First-principles data

niobium(IV) oxide (NbO<sub>2</sub>) [I4<sub>1</sub>/a, #88], neutral niobium-site vacancy, 24-atom cell, Nb-rich | SevenNet-0 (machine-learned potential) | formation energy: 2.53 eV
vacancy-ordered double perovskite Rb2TiCl6 [Fm-3m] | PBEsol | formation energy: -1.90 eV per atom [experimental value: formation enthalpy = -1767 kJ/mol]
1T-titanium(IV) selenide [P-3m1, #164], sheet, 4 layers | LDA | density of states within about 0.2 eV of the Fermi level: 0.328 states/eV per atom
Sn4As3 [R-3m] | PBEsol (remark: doubtful) | density of states within about 0.2 eV of the Fermi level: 0.362 states/eV per atom
scheelite-type LuVO4 [I41/a], (001) surface, 5.5 Å film | PBEsol | electron affinity: 4.49 eV
In<sub>3</sub>Ni<sub>2</sub> [P-3m1, #164] | SevenNet-0 (machine-learned potential) | volume: 18.1 Å³ per atom [experimental value: volume = 17.65 Å³/atom (diffraction)]
CSi<sub>3</sub>, (11-20) film, about 8 Å thick, with Sn for the outermost Si | PBEsol | work function: 4.12 eV
BiSbS3 [Pnma], sheet, 2 layers | PBE+D3(BJ) | ionization potential: 5.53 eV
AlRe<sub>2</sub>SbY<sub>2</sub>(010) slab [Amm2, #38], 8.4 Å film | PBEsol | work function: 4.13 eV
AuNiSn<sub>8</sub>(010) slab [C222, #21], 22.8 Å film | PBEsol (remark: doubtful) | density of states within about 0.2 eV of the Fermi level: 0.432 states/eV per atom
ScAlN2 [P4/mmm], under +2% of biaxial strain in the (001) plane | HSE06 | theoretical widest gap near the Fermi level: 1.920 eV | theoretical gap between filled and empty levels: 1.920 eV
AgCuTi<sub>2</sub> [P4mm, #99], zirconium-on-titanium substitution (next to 2 Ag, 4 Cu and 8 Ti), 1 in 16 | SevenNet-l3i5 (machine-learned potential) | substitution energy: 0.15 eV
AlCu2InO4 [P-3m1], (11-20) surface, 4.7 Å film | r2SCAN | ionization potential: 4.49 eV
sodium hexafluoroarsenate(V) (NaAsF<sub>6</sub>) [Fm-3m, #225] | HSE06 | theoretical smallest direct gap: 7.582 eV
BiSbSeTe<sub>2</sub> [R3m, #160], neutral bismuth on the antimony site, under +2.4% of biaxial strain in the (0001) plane, 35-atom cell | PBE+D3(BJ) | mean outward shift of the defect site's first shell of neighbours: 0.048 Å | largest shift of a host atom: 0.078 Å
ordered CsBr<sub>0.75</sub>Cl<sub>0.25</sub> [Im-3m, #229] | PBEsol | formation energy: -1.92 eV per atom
ordered Sn<sub>0.25</sub>Si<sub>0.25</sub>Ge<sub>0.5</sub>(11-20) slab [R3m, #160], 4.2 Å film, hydrogen-capped | LDA (remark: doubtful: it includes the strain energy of another functional's geometry) | surface energy relative to the bulk and H2 molecules: 0.095 J/m²
Nb3VC2N2 [P3m1] | PBE (remark: doubtful: it includes the strain energy of another functional's geometry) | formation energy: -0.66 eV per atom
ordered Ge<sub>0.25</sub>Si<sub>0.75</sub>O<sub>2</sub> [Cmmm, #65] | PBE0@PBE | theoretical widest gap near the Fermi level: 6.329 eV | theoretical gap between filled and empty levels: 6.329 eV
gallium(III) fluoride (GaF<sub>3</sub>) [R-3c, #167], iron-on-gallium substitution, 1 in 8 | PBE | substitution energy: 1.78 eV
Cu3Au-type Ag<sub>3</sub>Au, platinum-on-gold substitution, 1 in 8 | r2SCAN | substitution energy: 0.10 eV
BiS<sub>2</sub>Sb<sub>3</sub>Te<sub>4</sub> [Cm, #8] | PBE+D3(BJ) | lattice constant a: 7.240 Å | lattice constant b: 4.179 Å | lattice constant c: 19.33 Å
WMoS2Se2 [Cm] | PBE+D3(BJ) | mean electron effective mass: 0.55 electron masses
Ge<sub>2</sub>Sn [P-3m1, #164] | PBEsol | lattice constant a: 4.223 Å | lattice constant c: 10.36 Å | density: 5.478 g/cm³ | mean distance to the nearest neighbour: 2.513 Å | shortest distance between two atoms other than H: 2.464 Å
AlBN<sub>2</sub> [Cm, #8], neutral oxygen at an interstitial site, 32-atom cell, from the pure elements | LDA (remark: doubtful: it includes the strain energy of another functional's geometry) | formation energy: -0.74 eV
Co<sub>2</sub>Cu(110) slab [I4/mmm, #139], 3.6 Å film | PBE | mean distance to the nearest neighbour: 2.376 Å | distance between the film's outermost nuclei: 1.865 Å | shortest distance between two atoms: 2.325 Å
CoOPtSe(11-20) slab [R3m, #160], 9.4 Å film | PBE+U | density of states within about 0.2 eV of the Fermi level: 0.516 states/eV per atom
Mg3HgSTe3 [P3m1], (11-20) surface, 6.7 Å film | HSE06@PBE | electron affinity: 3.27 eV
Pb3Se2Te [Immm], neutral Se-on-Pb antisite (site 1 of 2), 30-atom cell | r2SCAN | mean outward shift of the defect site's first shell of neighbours: 0.053 Å | largest shift of a host atom: 0.319 Å
ordered PbSe<sub>0.5</sub>Te<sub>0.5</sub>(11-20) slab [R-3m, #166], 6.6 Å film | LDA | mean distance to the nearest neighbour: 2.981 Å | distance between the film's outermost nuclei: 4.445 Å | shortest distance between two atoms: 2.924 Å
body-centered cubic elemental tantalum(110) slab, 7.0 Å film | LDA | density of states within about 0.2 eV of the Fermi level: 1.307 states/eV per atom
MoS<sub>2</sub>Se<sub>2</sub>Ta [P-6m2, #187] | PBE+D3(BJ) | density of states within about 0.4 eV of the Fermi level: 0.367 states/eV per atom